Simulation summary

When Pd2Au (Immm) is calculated with rSCAN, the average DOS within approximately ±0.2 eV of the Fermi level is 1.376 states/eV per atom and the Fermi velocity averaged over the Fermi surface is 2.794 10⁵ m/s.
When CaC4S4 (I4_1/amd) is calculated with r²SCAN (remark: without LO-TO splitting), the highest optical phonon frequency at Γ is 2186 1/cm.
When LiTiRhPb (F-43m) (pressurized to 10 GPa) is calculated with PBEsol+DMFT, the long-time d-shell moment in the paramagnet (maximum over sites) is 0.054 μB and the maximum instantaneous local moment of a d shell is 1.635 μB.
When ScOBr (P4/nmm) is calculated with GGA-PBEsol (remark: without LO-TO splitting), the highest optical phonon frequency at Γ is 596 1/cm.
When V2MoRu (P4/mmm) is calculated with vdW-DF2, the lowest zone-center optical phonon frequency (negative if imaginary) is 118.9 1/cm.
When K5H4Br (Immm) is calculated with r²SCAN, the electron band mass is 0.63 m_0.
When ScCu2GaO4 (P-3m1) ((0001) plane strained biaxially by +2.25%, remaining dimensions unchanged) is calculated with GGA-PBEsol, the total energy per atom referenced to zero strain is 9.820 meV per atom and the mean in-plane stress (negative in compression) is 6.047 GPa.
We ran optB88-vdW on WN (P63mc) and found that its average DOS within approximately ±0.4 eV of the Fermi level is 0.380 states/eV per atom.
We ran GGA-PBEsol on AlAs (biaxial ε∥ = +2%, (111) plane) and found that its atomic volume is 23.6 Å³/atom. As measured, unstrained AlAs (F-43m) has a volume of 22.67 Å³/atom (diffraction).
We ran HSE12s+SOC on WCu2In (P4/mmm) (on the lattice of WIr2In) and found that its average DOS within approximately ±0.2 eV of the Fermi level is 0.325 states/eV per atom and its Fermi velocity averaged over the Fermi surface is 6.367 10⁵ m/s.
We ran GGA-PBEsol on PtZn2Au (P4/mmm) and found that its atomic volume is 14.7 Å³/atom.
We ran r²SCAN on In5N4P (R3m) (pressurized to 20 GPa) and found that its average DOS within approximately ±0.2 eV of the Fermi level is 0.058 states/eV per atom.
When AgAuSnO2 (C2/c) is calculated with MACE-MPA-0 (machine-learned potential), the incompressibility is 35 GPa.
We ran LDA on In2AlGaTe4 (P1) (remark: without LO-TO splitting) and found that its highest optical phonon frequency at Γ is 313 1/cm.
We ran BEEF-vdW on ScAgCuCd (F-43m) and found that its average DOS within approximately ±0.2 eV of the Fermi level is 0.720 states/eV per atom and its Fermi velocity averaged over the Fermi surface is 4.606 10⁵ m/s.
When MgLaNi2Bi2 (P-3m1) is calculated with MS0, the atomic volume is 21.0 Å³/atom.
We ran HSE on Cu3PS4 (Pmn21) (-1% biaxial strain in the (010) plane) and found that its calculated band gap is 2.30 eV.
We ran r²SCAN on KHCl2 (C2/c) and found that its enthalpy of formation is -1.40 eV per atom.
We ran SevenNet-l3i5 (machine-learned potential) on Hf5NbPd2 (I4/mmm) and found that its enthalpy of formation is -0.42 eV per atom.
We ran r²SCAN on Nb2B (R-3m) and found that its atomic volume is 14.3 Å³/atom.
We ran GGA-PBEsol on hcp Au (P63/mmc) (-1% uniaxial strain along [11-20]) (remark: without LO-TO splitting) and found that its highest optical phonon frequency at Γ is 145 1/cm.
When NbPd2 (I4/mmm) is calculated with LDA, the average DOS within approximately ±0.2 eV of the Fermi level is 0.721 states/eV per atom and the Fermi velocity averaged over the Fermi surface is 3.267 10⁵ m/s.
When Ta2CO (P4/mmm) is calculated with r²SCAN, the atomic volume is 11.0 Å³/atom.
When Pt3Au6Zn2Hg (Cmm2) is calculated with r²SCAN, the average DOS within approximately ±0.4 eV of the Fermi level is 0.291 states/eV per atom, the maximum phonon frequency at Γ (simulation cell) is 178.1 1/cm and the energy relative to the composition-weighted average of PtAu2Zn and PtAu2Hg in their P4mm forms is 19.51 meV per atom.